formula & symmetry & case & theory & remark & result & expt. \\
\hline
rock-salt CaS & - & - & hybrid DFT (HSE06) & - & calculated lowest direct band-gap energy E$_{dir}$ 4.356 eV & smallest direct gap 5.34 eV (NaCl structure, 2 K, at X) \\
CrB-type SrSi & Cmcm & +2.4% biaxial strain in the (100) plane & DFT-PBE & - & volume per atom 28.6 Å³/atom & unstrained SrSi (Cmcm): volume 27.64 Å³/atom (diffraction) \\
MnNi2B2O6 & Pnnm & - & DFT (r2SCAN) & - & highest spin magnetic moment among all atomic sites 4.540 μ_B & - \\
CdZnTe2 & P3m1 & - & bond-order (force field) & - & relative energy vs. the P$\bar{4}$m2 polymorph 11.86 meV per atom & - \\
Sn$_3$MgO$_4$ & Amm2, No. 38 & -0.8% (001) biaxial strain & PBE+D3(BJ) & - & volume per atom 17.1 Å³/atom & - \\
Cu$_2$InScO$_4$ & P$\bar{3}$m1, No. 164 & +1.5% equibiaxial strain in (11$\bar{2}$0), other strain components zero & DFT-PBE & - & average electron effective mass 0.47 m_e & - \\
In3PAs2 & P3m1 & -1% uniaxial strain along [0001] & DFT-PBE & - & calculated energy gap 0.00 eV & unstrained In3PAs2 (alloy, F-43m): band gap 0.7 eV (0 K, transmission edge and photoluminescence) \\
AgCuSn$_2$ & Pmm2, No. 25 & - & DFT-PBE & doubtful: it includes the strain energy of another functional's geometry & formation energy per atom 0.16 eV atom⁻¹ & - \\
Mg$_{10}$ZnPb & P$\bar{6}$2m, No. 189 & +0.75% (0001) biaxial strain & DFT-PBEsol & - & near-Fermi-level density of states (DOS, window half-width ≈ 0.4 eV) 0.386 states/eV per atom; total energy per atom referenced to zero strain 0.376 meV per atom; ⟨σ$_∥$⟩ (tension positive) 0.469 GPa & - \\
TaNb$_3$C$_3$ & R3m, No. 160 & +1.5% (0001) biaxial strain & DFT-PBE & - & volume per atom 12.8 Å³/atom & - \\
PbAl$_2$TiO$_6$ & P$\bar{3}$m1, No. 164 & - & DFT-PBEsol & - & magnetic moment 0.02 μB per atom & - \\
K$_2$TaSbO$_6$ & P4/mmm, No. 123 & +2% [110] uniaxial strain & rSCAN & doubtful & harmonic mean of the directional hole effective masses 1.227 m_e & - \\
CdMnO$_2$ & R$\bar{3}$m, No. 166 & -2.4% (0001) biaxial strain & SevenNet-l3i5 (machine-learned potential) & - & volume per atom 12.2 Å³/atom & - \\
B2 NiAl & Pm$\bar{3}$m, No. 221 & P = 2 GPa & MEAM (force field) & - & volume per atom 11.8 Å³/atom & NiAl (Pm-3m) at ambient pressure: volume 11.96 Å³/atom (diffraction) \\
In$_4$SbN$_3$ & P$\bar{4}$3m, No. 215 & - & DFT (LDA) & - & volume per atom 18.8 Å³/atom & - \\
In5Sb4Bi & I-4m2 & - & DFT-PBE & - & volume per atom 37.2 Å³/atom & - \\